Computed values

We ran HSE06 on CaCuO2 in P2_1/m, no. 11 (at a pressure of 6 GPa) and found that its mean atomic volume is 11.8 Å^3/atom.
We ran r²SCAN+D3(BJ) on HfSnPtSe6 in R3, no. 146 (at a pressure of 2 GPa) and found that its mean atomic volume is 23.4 Å^3/atom.
We ran LDA+U on Mg2GdPd in I4/mmm, no. 139 (remark: doubtful: it relaxed to a cell whose proportions differ from the given one's by over 8%) and found that its mean atomic volume is 19.3 Å^3/atom.
When La2TiZnSb2O2 in P-4m2 is calculated with r2SCAN, the mean atomic volume is 21.6 Å^3/atom.
When HgCd3Se2Te2 in R3m, no. 160 (-3% biaxial strain parallel to (10-10)) is calculated with SOGGA, the mean atomic volume is 30.1 Å^3/atom.
When Mg2GdAg in I4/mmm, no. 139 is calculated with PBEsol+U, the mean atomic volume is 21.4 Å^3/atom.
When hafnium(IV) selenide in R-3m, no. 166 is calculated with r²SCAN+D3(BJ), the mean atomic volume is 25.3 Å^3/atom.
We ran r2SCAN on Pb2ScBiO6 in R-3, no. 148 and found that its mean atomic volume is 14.2 Å^3/atom.
When CdGeI4 in C2/m is calculated with rev-vdW-DF2, the mean atomic volume is 35.9 Å^3/atom.
When YAgSe2 in R-3m, no. 166 is calculated with r2SCAN, the mean atomic volume is 24.1 Å^3/atom.
We ran r²SCAN+D4 on KrF2 in Fm-3m (at 4 GPa) and found that its mean atomic volume is 16.5 Å^3/atom.
When MnAgCuAl in F-43m, no. 216 (-2% biaxial strain parallel to (001)) is calculated with MACE-MPA-0 (machine-learned potential), the mean atomic volume is 14.8 Å^3/atom.
We ran SevenNet-0 (machine-learned potential) on FeIr3Ga2 in P4/mmm (-1% biaxial strain in the (110) plane) and found that its mean atomic volume is 14.0 Å^3/atom.
We ran r2SCAN on Cu4ZrS4 in I-42m and found that its mean atomic volume is 18.4 Å^3/atom.
When Ca3RuFe2O9 in P4/mmm, no. 123 is calculated with PBEsol, the mean atomic volume is 10.8 Å^3/atom.
When SnSHCl in R3m, no. 160 is calculated with rev-vdW-DF2 (remark: doubtful: it relaxed to a cell whose proportions differ from the given one's by over 8%), the mean atomic volume is 18.1 Å^3/atom.
When CaPd4O8 in R-3m, no. 166 (-3% biaxial strain parallel to (0001)) is calculated with PBEsol, the mean atomic volume is 13.5 Å^3/atom.
When Mg3S2Te in P-3m1 (-3% uniaxial strain along [11-20]) is calculated with CHGNet 0.3.0 (machine-learned potential), the mean atomic volume is 20.5 Å^3/atom.
We ran PBEsol on Ti3Ru2Ir in I4/mmm (I4/mmm order with 67% unlike pairs) and found that its mean atomic volume is 14.2 Å^3/atom.
We ran HSE06 on ZrPt2In in P4_2/mmc, no. 131 and found that its mean atomic volume is 18.4 Å^3/atom.
When Sr4Zn in I4/mmm, no. 139 is calculated with r2SCAN, the mean atomic volume is 44.7 Å^3/atom.
When WSSe in P3m1, no. 156 is calculated with rev-vdW-DF2, the mean atomic volume is 19.3 Å^3/atom.
We ran r2SCAN on Hf3GeO in Cmcm, no. 63 (uniaxial strain ∥ [100]: +2.4%) and found that its mean atomic volume is 16.1 Å^3/atom.
When InGaSbAs in Cm, no. 8 (at a pressure of 1.5 GPa) is calculated with r2SCAN, the mean atomic volume is 28.0 Å^3/atom.
We ran HSE06 on SrPdGe3 in I4mm, no. 107 and found that its mean atomic volume is 20.6 Å^3/atom.
We ran PBEsol on Y2Mn3CoGe4 in P-4m2, no. 115 and found that its mean atomic volume is 16.0 Å^3/atom.
We ran r2SCAN on NiZn7 in Fm-3m (-3.6% biaxial strain in the (111) plane) and found that its mean atomic volume is 12.8 Å^3/atom.
When MgSc4InC2 in P-6m2, no. 187 is calculated with r2SCAN, the mean atomic volume is 19.1 Å^3/atom.
When SnCdTeSe in P4/mmm, no. 123 (at a pressure of 3 GPa) is calculated with OFR2, the mean atomic volume is 25.5 Å^3/atom.
We ran r²SCAN+D3(BJ) on C5H10N2Te2 in C2/c (at 4 GPa) and found that its mean atomic volume is 8.9 Å^3/atom.
When platinum monosilicide in P6_3/mmc, no. 194 is calculated with LDA, the mean atomic volume is 15.4 Å^3/atom. Experimentally, PtSi (Pnma) has a volume of 14.95 Å³/atom (diffraction).
We ran PBEsol on WPd2Pt in I4/mmm, no. 139 (+1.5% biaxial strain parallel to (001)) and found that its mean atomic volume is 14.9 Å^3/atom.